Simulation summary

Calculations on Nb5B8F2 [Immm] with r2SCAN, from the Fermi surface yield a ⟨ω$_{p}$⟩ of 4.94 eV.

Calculations on cubic rhenium trioxide with PBEsol yield a 300 K resistivity of 8-nm-wide square nanowires calculated with spin-orbit interaction of 13.2 μΩ cm.

Calculations on ThHf3O8 [P-42m] with r²SCAN yield a cell volume per atom of 12.1 Å³/atom.

Calculations on tetragonal rubidium silver tantalum sulfide (RbAg$_{2}$TaS$_{4}$) [I$\bar{4}$2m, #121] with HSE06 yield a theoretical smallest direct band-gap energy E$_{g}$,dir of 1.63 eV and a theoretical band gap including spin-orbit coupling of 1.62 eV.

With r²SCAN, we obtain for cubic barium copper thallium phosphide (BaCu$_{7}$Tl$_{3}$P$_{16}$) [P$\bar{4}$3n, #218] a theoretical smallest direct band-gap energy E$_{g}$,dir of 0.47 eV.

Calculations on monoclinic mercurous sulphate [C2, #5] with r2SCAN+rVV10 yield a mass density of 7.26 g/cm³, an energy relative to competing phases of 42 meV per atom and a cohesive energy per atom of 3.32 eV atom⁻¹.

Calculations on tetragonal cesium lithium lanthanum iodide (Cs$_{2}$LiLaI$_{6}$) [I4/m, #87] with G0W0 with spin-orbit coupling yield a theoretical bandgap of 5.25 eV.

Calculations on Zn2NF [Pna21] with HSE06 yield a theoretical smallest direct band-gap energy E$_{g}$,dir of 2.52 eV.

With a learned potential, harmonic, on a structure that the potential relaxed and DFT didn't, we obtain for hexagonal Ca$_{2}$TaO$_{6}$H$_{3}$ [P6$_{3}$cm, #185] a minimum optical mode frequency at Γ from a machine-learning force field (MLFF, imaginary modes negative) of 28 1/cm, a highest Γ-point phonon frequency without LO-TO splitting (machine-learning potential) of 3520 1/cm, a lowest phonon frequency at cell-doubling wavevectors from a machine-learning potential (negative if imaginary) of 20 1/cm, a most negative phonon frequency (MLIP, 0 if no imaginary modes) of 0 1/cm, an upper limit of the phonon spectrum predicted by an ML potential of 3521 1/cm and a mean phonon frequency ⟨ω⟩ (MLIP) of 692 1/cm.

Calculations on Zr2SnC MAX phase [P63/mmc] with r²SCAN yield a mass density of 7.19 g/cm³, an energy relative to competing phases of -17 meV per atom, a cohesive energy per atom of 6.44 eV atom⁻¹ and a DOS at E$_{F}$ of 0.38 per eV per atom. As measured, Zr2SnC (P63/mmc) has a density of 7.16 g/cm³ (211 MAX phase, theoretical density from lattice parameters).

Calculations on tetragonal La$_{2}$YAu$_{2}$ intermetallic [P4/mbm, #127] with r²SCAN yield a mass density of 8.95 g/cm³, an energy relative to competing phases of 38 meV per atom, a cohesive energy per atom of 4.49 eV atom⁻¹ and a DOS at E$_{F}$ of 1.01 per eV per atom.

Calculations on Li2NiMnO4 [I-4m2] with r2SCAN+U yield a mass density of 4.70 g/cm³, an energy relative to competing phases of 84 meV per atom and a DOS at E$_{F}$ of 0.18 per eV per atom.

Calculations on La2AsTe [R-3m] with r²SCAN yield a magnetic moment per atom of 0.00 Bohr magnetons per atom.

With r2SCANh, we obtain for GaPO4 [C2221] a theoretical smallest direct band-gap energy E$_{g}$,dir of 6.39 eV and a mass density of 3.25 g/cm³. When it is measured, the density is 3.26 g/cm³ (orthorhombic (pseudotetragonal), metastable modification, X-ray density). When GaPO4 (P3121) is measured, the band gap is 7.1 eV.

Calculations on monoclinic Cs$_{2}$SnGeI$_{6}$ [Cm, #8] with r2SCAN+rVV10 yield a formation energy of -0.98 eV atom⁻¹.

With HSE06, we obtain for distorted infinite-layer CaFeO$_{2}$ a theoretical bandgap of 2.81 eV.

With r²SCAN, we obtain for rhombohedral Li$_{4}$ZnAl$_{3}$ intermetallic [R3m, #160] a formation energy of -0.23 eV atom⁻¹.

With HSE06, we obtain for cubic BaSrMgTeO$_{6}$ [F$\bar{4}$3m, #216] a theoretical smallest direct band-gap energy E$_{g}$,dir of 4.18 eV.

Calculations on orthorhombic BeIBr [Cmmm, #65] with rev-vdW-DF2 yield a formation energy of -0.77 eV atom⁻¹.

Calculations on La13Sc11O36 [P-1] with r²SCAN yield an optical dielectric constant of 4.61, a lowest zone-centre optical mode frequency of 58 1/cm, a wavenumber of the highest vibrational mode at the Brillouin zone center with TO–LO splitting of 665 1/cm and a mean infrared-active phonon frequency of 129 1/cm.

With linear response in PBEsol, we obtain for hexagonal AgAu intermetallic [P$\bar{6}$m2, #187] an electron-phonon coupling constant of 0.19.

Calculations on hexagonal calcium molybdenum arsenide (CaMoAs$_{2}$) [P6$_{3}$/mmc, #194] with r²SCAN yield a theoretical smallest direct band-gap energy E$_{g}$,dir of 0.88 eV.

Calculations on Hg3TiMoO2F8 [Pc] with r2SCAN with independent particles and HSE06's gap yield an electronic contribution to the relative permittivity at the independent-particle level of 4.01, a ν$_{d}$ of 7.8, a spread in the absorption edge across light polarizations of 0.09 eV and an absorption coefficient at 589 nm of 0.00 per μm.

Calculations on cubic cadmium peroxide [Pa$\bar{3}$, #205] with r2SCAN+rVV10 yield a formation energy of -0.72 eV atom⁻¹.